Simulation summary

Compound; Symmetry; Case; Theory; Remark; Largest spin moment on one atom [μB]; observed
Tl2MnSnTe4; I-42m; (100) surface plane, film thickness 8.4 Å; PBEsol; not the ground state; 4.255; -
Sr2Cu2CoO2S2; I4/mmm; -; HSE12; -; 2.622; ordered moment 3.81 μB (for Co, powder neutron diffraction)
VCdI4; C2/m; freestanding sheet, 1 layer thick; v2-sregTM; -; 2.593; -
SrI2; R-3m; Se substituting for I (site 2 of 2), 1 in 16; r2SCAN+D3(BJ); doubtful: two programs disagree under rVV10; 0.713; -
MnPt3O8; -; freestanding sheet; LDA+U; -; 3.118; -
BaIrGeO6; P312; (11-20) surface, 7.7 Å film; r2SCAN; "not the ground state; doubtful: differences from other cells or methods may come from unequal k-meshes, smearings or other settings"; 1.214; -
BaAu2VSe4; I222; (001) surface plane, film thickness 8.3 Å; r2SCAN; -; 1.209; -
nickel germanate; Fd-3m; -; LDA+U; -; 1.715; ordered moment 2.2 μB (spinel, for Ni, neutron diffraction)